| compound | symmetry | system | method | remark | V/N [A^3/atom] | experimental value |
|---|---|---|---|---|---|---|
| carbon dioxide | P42/mnm | pressurized to 0.5 GPa | SCAN+rVV10 | - | 12.5 | CO2 (Pa-3) at ambient pressure: volume 14.82 Å³/atom (150 K, diffraction) |
| cubic Heusler Mn3Ga | - | +1% biaxial strain parallel to (111) | r2SCAN | doubtful | 14.8 | - |
| V4W4Sn | Imm2 | pressurized to 2 GPa | r2SCAN | - | 15.2 | - |
| Rh6PtCu | C2/m | - | PBEsol | - | 13.5 | - |
| BaCa5O6 | C2/m | - | HSE06 | - | 15.1 | - |
| Pb3ZnSSe3 | Cm | - | MACE-MPA-0 (machine-learned potential) | - | 29.1 | - |
| UReB3 | P63/mmc | +1.2% biaxial strain parallel to (0001) | r²SCAN+SOC | - | 11.5 | unstrained UReB3 (P63/mmc): volume 11.40 Å³/atom (diffraction) |
| HfTi3CN2 | P1 | -1.6% uniaxial strain along [100] | HSE06 | - | 11.4 | - |
| In3GaBSb5 | R3m | -1% [0001] uniaxial strain | r2SCAN | - | 30.4 | - |
| TiZr6Bi | R-3 | - | r2SCAN | - | 22.6 | - |
| B-Ta2O5 | C2/c | -2% biaxial strain in the (100) plane | CHGNet 0.3.0 (machine-learned potential) | - | 12.1 | unstrained Ta2O5 (Pmmm): volume 12.73 Å³/atom (diffraction) |
| Ti4CrN4 | I4/m | - | PBEsol | - | 9.8 | - |
| Mn2FeGa | P4/mmm | - | WC | - | 11.8 | - |
| WTi4 | C2/m | - | MACE-MPA-0 (machine-learned potential) | - | 16.7 | - |
| Hf3Te2 | I4/mmm | +0.75% [100] uniaxial strain | rVV10 | - | 25.5 | - |
| MnCoIn | I4mm | - | LDA | - | 13.6 | - |
| HfZr2S3Te3 | Cm | -1.2% biaxial strain parallel to (001) | r²SCAN+D3(BJ) | - | 26.5 | - |
| Cr3NiP4 | Cc | - | PBEsol | - | 11.8 | - |
| Ta4WMo3 | C2/m | - | PBEsol | - | 16.3 | - |
| barium zinc tungstate | R-3m | - | r2SCAN | - | 14.0 | Ba2ZnWO6 (Fm-3m): volume 13.37 Å³/atom (diffraction) |
| ZrNiSi3 | Cmmm | - | PET-OMat-S (machine-learned potential) | - | 15.1 | - |
| Mg2Cd3Se3Te2 | R3m | - | r2SCAN | - | 30.4 | - |
| Cd4Pd2GaAl | P-6m2 | +2.4% biaxial strain in the (0001) plane | r²SCAN-L | - | 19.4 | - |
| CuInSn2O6 | R3 | -3% [0001] uniaxial strain | r2SCAN | - | 12.2 | - |